{"compound": "monoclinic LaPtGeSi", "space_group": "P2₁/m, #11", "method": "PET-OMat-S (machine-learned potential)", "average volume per atom [Å³/atom]": 20.5}
{"compound": "tetragonal Sc-Zr-Ni compound ScZr₂Ni₂", "space_group": "P4/mbm, #127", "method": "r2SCAN", "average volume per atom [Å³/atom]": 17.7}
{"compound": "tetragonal In₄TiVF₂Cl₈", "space_group": "I4/mmm, #139", "method": "MACE-MPA-0 (machine-learned potential)", "average volume per atom [Å³/atom]": 27.7}
{"compound": "LaPdAuSn2", "space_group": "P21/m", "method": "PET-OMat-S (machine-learned potential)", "average volume per atom [Å³/atom]": 24.0}
{"compound": "W4Re3MoSn4", "space_group": "Amm2", "method": "SevenNet-l3i5 (machine-learned potential)", "average volume per atom [Å³/atom]": 19.2}
{"compound": "β-Lu₂Si₂O₇", "method": "SevenNet-0 (machine-learned potential)", "average volume per atom [Å³/atom]": 12.7, "lab value": "volume 12.51 Å³/atom (293 K, diffraction)"}
{"compound": "Li2MgSnSe2S2", "space_group": "Pc", "method": "r2SCAN", "average volume per atom [Å³/atom]": 24.0}
{"compound": "orthorhombic ordered Sc₀.₅In₀.₅N", "space_group": "Pmc2₁, #26", "method": "HSE06", "average volume per atom [Å³/atom]": 14.8}
{"compound": "cubic ordered ZnS₀.₂₅Te₀.₇₅", "space_group": "P-43m, #215", "method": "HSE06", "average volume per atom [Å³/atom]": 26.5}
{"compound": "rhombohedral rubidium niobium chloride (RbNbCl₆)", "space_group": "R-3, #148", "method": "PBEsol", "average volume per atom [Å³/atom]": 27.4}
{"compound": "monoclinic vanadium boride (VB₃)", "space_group": "C2/m, #12", "method": "HSE06", "average volume per atom [Å³/atom]": 7.6}
{"compound": "trigonal calcium bismuth oxide (CaBi₂O₆)", "space_group": "P-31m, #162", "method": "r2SCAN", "average volume per atom [Å³/atom]": 14.7}